Calculated properties

formula  space group  system  method  remark  result  experiment
VCu  P4/mmm  -  PBEsol+DMFT  -  largest local d moment surviving at long times in the paramagnet 0.408 Bohr magnetons; largest instantaneous d-shell moment m_inst 1.960 Bohr magnetons; m*/m_band 1.363  -
C14H4Br6N4  P-1, no. 2  -  r2SCAN+D3(BJ)  -  V/N 15 A^3/atom  -
Zn3P2O8  P-1, no. 2  -2.25% axial strain in the [010] direction  evGW0@PBEsol  doubtful: the pseudopotential, basis or grid may have caused an error  calculated smallest direct gap 6.459 eV  -
HfCrN  P4/nmm, no. 129  -  hybrid DFT (HSE06)  -  elastic constant C33 437.9 GPa; elastic constant C44 60.26 GPa; polycrystalline Poisson's ratio ν (Hill average) 0.300; polycrystalline P-wave velocity 6.151 km/s; isotropic aggregate VS 3.289 km/s; Debye temperature derived from elastic moduli 481.2 K  -
SrHfTeO6  P312, no. 149  -  DFT-LDA  -  V/N 14 A^3/atom  -
CsAgO2  Pmmm  -  DFT (PBEsol)  -  V/N 19 A^3/atom  -
AgCuCdSiSe4  I-4, no. 82  -  vdW-DF3-opt1  -  calculated energy gap 0.2 eV  -
Ru2CoAl2  I4/mmm  -  PBEsol+DMFT  -  largest local d moment surviving at long times in the paramagnet 1.573 Bohr magnetons; largest instantaneous d-shell moment m_inst 1.923 Bohr magnetons; m*/m_band 2.928  -
sodium manganese dioxide  P2/c, no. 13  -1.5% axial strain in the [001] direction  DFT (r2SCAN)  -  max. atomic spin moment ms 3.614 Bohr magnetons  unstrained NaMnO2 (C2/m): ordered moment = 2.92 μB (for Mn, neutron powder diffraction)
Ba3SrFe2Se9  P3m1, no. 156  -  hybrid DFT (HSE06)  not the ground state  magnetization M 0.0 Bohr magnetons per atom  -
IrPt2AgO6  R3  -  r2SCAN+rVV10  -  formation energy -0.4 eV atom⁻¹  -
C4H8N2O2Se  P-1  -1.5% uniaxial strain along [010]  rVV10  -  V/N 10 A^3/atom  -
ordered Hf0.5Zr0.25Ti0.25N  C2/m, no. 12  +3% (100) biaxial strain  DFT (PBEsol)  -  V/N 11 A^3/atom  -
YScN2  C2/m  -4.5% uniaxial strain along [010]  DFT (PBEsol)  -  V/N 12 A^3/atom  -
Cu2MnHfS4  Fmm2  -  hybrid DFT (HSE06)  -  V/N 21 A^3/atom  -
C4H11NO2S  Pmn21  -  r2SCAN+D3(BJ)  -  direction-averaged hole mass mh (harmonic mean) 1.477 m_e  -
C14H9I  Pnma, no. 62  -  HSE06+D3(BJ)  -  calculated energy gap 3.4 eV  -
LaYGeN2O2  P3m1, no. 156  -  MS-PBEl  -  formation energy -1.7 eV atom⁻¹  -
PbHfN2  P4/nmm, no. 129  -  hybrid DFT (HSE06)  -  formation energy -0.8 eV atom⁻¹  -
Cu3AgPb2Te6  P1  +3% uniaxial strain along [001], other dimensions held  hybrid DFT (HSE06)  -  calculated energy gap 0.0 eV  -
ordered Ta0.5Nb0.5WCo4  P3m1, no. 156  -  vdW-DF-cx  doubtful: it includes the strain energy of another functional's geometry  formation energy -0.1 eV atom⁻¹  -
copper(I) tetracyanoborate  P-43m, no. 215  -  hybrid DFT (HSE06)  -  calculated smallest direct gap 4.935 eV  -
LiTePSe  R3m, no. 160  -  RPA@r2SCAN  -  formation energy -0.2 eV atom⁻¹  -
Cu2As2O7  C2/m  +1.6% uniaxial strain along [001], other dimensions held  DFT (r2SCAN)  -  mean NN distance 1.732 angstrom; minimum first-shell coordination distance d_min of Cu 1.923 angstrom; longest Cu–X distance (X = first-shell neighbor) 1.991 angstrom  -
La4PtSe3  Cmmm  -1% uniaxial strain along [010]  DFT (r2SCAN)  -  calculated energy gap 0.0 eV  -
InAlPAs  P3m1  -1.5% uniaxial strain along [1-100]  DFT (r2SCAN)  -  direction-averaged hole mass mh (harmonic mean) 0.240 m_e; elastic strain energy 1.744 meV atom⁻¹; uniaxial stress σ (positive in tension) -1.524 GPa  -
ordered Ba0.5Ca0.5TiO3  Pmm2, no. 25  +2.4% (100) biaxial strain  MACE-MPA-0 (machine-learned potential)  -  elastic strain energy 6.384 meV atom⁻¹; mean in-plane normal stress in the tension-positive convention 3.018 GPa  -
K4HgP2  R-3m  +1% biaxial strain in the (11-20) plane  DFT-LDA  doubtful  direction-averaged hole mass mh (harmonic mean) 2.198 m_e  -
Cu8Ga  I4/mmm, no. 139  +2% axial strain in the [001] direction  WC  -  calculated energy gap 0.0 eV  -
MoNi3  Pmmn, no. 59  -1.2% (010) biaxial strain  DFT (r2SCAN)  -  mean density of states in a window of roughly ±0.2 eV centred on EF 0.813 states/eV per atom; elastic strain energy 5.029 meV atom⁻¹; mean in-plane normal stress in the tension-positive convention -5.765 GPa  -
Ge6Si5C5  Cm, no. 8  under an applied pressure of 4 GPa  DFT-LDA  -  mean density of states in a window of roughly ±0.4 eV centred on EF 0.224 states/eV per atom  -
ordered In0.8Al0.2P0.8Sb0.2  Imm2, no. 44  +1.5% (001) biaxial strain  DFT (PBEsol)  -  absorption edge at α = 10 μm⁻¹ 1.822 eV; reflectivity R(λ = 589 nm) 38.51 %; RI at 589 nm 4.108; RI at 193 nm 1.030; imaginary part of the refractive index at 193 nm 2.352  -